Simulation summary

crystal  space group  system  functional  remark  result  expt.
Gd2Zr2O7  Ama2  -  DFT-r2SCAN  -  shear modulus 88 GPa; Young's modulus E 224 GPa  Gd2Zr2O7 (Fd-3m): shear modulus 92 GPa (ultrasonic pulse-echo); Gd2Zr2O7 (phase not stated): Young's modulus 234.3 GPa (298 K)
monoclinic IrNb3Mo2Te8 (iridium niobium molybdenum telluride)  Cm  -  r2SCAN+rVV10  -  mass density 7.96 g/cm³; energy above the lowest-energy combination of other phases 187 meV atom⁻¹; E_coh 4.57 eV/atom; N(E_F) 0.43 per eV per atom  -
hexagonal W2Fe3Si (tungsten iron silicide)  P63/mmc  -  DFT-r2SCAN  -  shear modulus 136 GPa; Young's modulus E 343 GPa  -
tetragonal ZnSiN2  P-4m2  -  DFT-HSE06  -  mean atomic volume 10.2 Å³ per atom  -
monoclinic CuFeMo2O8 (copper iron molybdenum oxide)  C2/c  (001) surface, on: cation  r2SCAN+U  -  adsorption energy for H2O bound to a cationic metal or metalloid centre -1.21 eV; adsorption energy for NH3 bound to a cationic metal or metalloid centre -1.61 eV; ΔΔE_ads(H2O − NH3) at a metal/metalloid ion site 0.40 eV  -
monoclinic Co15CuB16 (cobalt copper boride)  Pm  -  DFT-r2SCAN  -  calculated bandgap energy 0.00 eV  -
hexagonal Zr36TiAl17C18 (zirconium titanium aluminum carbide)  P-6m2  -  DFT-r2SCAN  -  calculated bandgap energy 0.00 eV  -
cubic K2HgTe (potassium mercury telluride)  Fm-3m  elements: metals  r2SCAN+rVV10  -  ΔE for the lowest-energy site swap of two unlike atoms 0.83 eV  -
hexagonal MnGe (manganese germanide)  P63/mmc  -  DFT-r2SCAN  -  magnetization M 1.53 μ_B/atom  MnGe (B20, P213): saturation moment per atom 0.95 μB (in a saturating field, 5 K, approximate; field-induced technical saturation above about 13 T, helimagnet, magnetization curves)
orthorhombic Li6InN3 (lithium indium nitride)  Pnma  -  G0W0@r2SCAN (with r2SCAN's spin-orbit coupling added)  -  calculated lowest direct energy gap at the G0W0 level including spin–orbit interaction 2.97 eV; calculated G₀W₀+SOC gap difference E_g(direct) − E_g(fundamental) 0.00 eV  -
V3W13SnBi  I4mm  -  DFT-r2SCAN  -  magnetization M 0.00 μ_B/atom  -
orthorhombic Cs7SbTe2  Immm  -  DFT-HSE06  -  calculated minimum direct band gap 1.04 eV; calculated E_g (with SOC) 0.93 eV  -
Mn2AuTe6  Pnnm  (110) surface  RPBE  -  RPBE adsorption energy of H 0.42 eV; *CO adsorption energy ΔE from RPBE -0.15 eV; difference in adsorption energy (H minus CO) calculated with the RPBE functional 0.57 eV  -
TaV3SiTe4  Ama2  -  DFT-PBEsol  -  bulk modulus K 20 GPa  -
NaSbTe2  R-3m  (21-34) surface  r2SCAN+rVV10  -  surface energy 0.40 J/m²  -
rhombohedral intermetallic CuBe7Zn4  R3m  -  DFT-r2SCAN  -  mean atomic volume 10.1 Å³ per atom  -
triclinic YZr4O9 (yttrium zirconium oxide)  P1  -  r2SCAN+rVV10  -  mean atomic volume 12.2 Å³ per atom  -
hexagonal intermetallic Ta2IrAl3  P63/mmc  -  DFT-r2SCAN  -  mean formation energy of a set of vacancies 2.61 eV  -
MgHfSe3  R-3  -  r2SCAN+rVV10  -  mean atomic volume 23.7 Å³ per atom  -
α-Cu3V2O8  P-1  (011) surface  r2SCAN+U+rVV10  -  surface energy 0.86 J/m²  -
orthorhombic La2TeO6  P212121  -  DFT-PBEsol  -  mean atomic volume 14.9 Å³ per atom  -
Sc18Sn4N17  R-3m  (0001) surface  r2SCAN+rVV10  -  work function 3.79 eV  -
PbGd8O13  P21/m  -  DFT-r2SCAN  -  calculated bandgap energy 2.83 eV  -
rhombohedral Sc2Zr7N10 (scandium zirconium nitride)  R-3m  -  DFT-r2SCAN  -  mean atomic volume 12.1 Å³ per atom  -
V2SiO4  Fd-3m  -  r2SCAN+U  -  calculated minimum direct band gap 2.41 eV  -
cubic In2Si2O5  Fm-3m  -  DFT-r2SCAN  -  bulk modulus K 36 GPa  -
UAl2Si  P4/mmm  -  DFT-r2SCAN  -  calculated bandgap energy 0.00 eV  -
(COS)(CO2)5  Pc  N on O's site  the study of a defect (r2SCAN+rVV10, against HSE06's band edges, with one trapped carrier's self-interaction removed)  -  ΔH_f of the defect at E_F = E_VBM + E_g/2 in its most favorable growth limit 2.16 eV  -
hexagonal ThMg34B70 (thorium magnesium boride)  P6/m  -  DFT-PBEsol  -  mean atomic volume 9.6 Å³ per atom  -
tetragonal AgCuI2 (silver copper iodide)  I-42d  -  DFT-r2SCAN  -  shear modulus 9 GPa; Young's modulus E 25 GPa  -
trigonal NaLi3Hf2N4 (sodium lithium hafnium nitride)  P3m1  -  DFT-r2SCAN  -  E_form -1.23 eV/atom  -
trigonal GdNaCs2HF5  P3m1  -  DFT-r2SCAN  the magnetic order is undecided  maximum on-site magnetic moment 6.83 μ_B; saturation magnetization 0.43 T; FM stabilisation energy against the most favourable competing order 0.0 meV per magnetic atom  -